Computed values

half-Heusler YPtSb / optB88-vdW / V/N 24 Å^3/atom; vs experiment: volume 23.05 Å³/atom (diffraction)
MgAlSi (P4/nmm) / DFT (r2SCAN) / V/N 18 Å^3/atom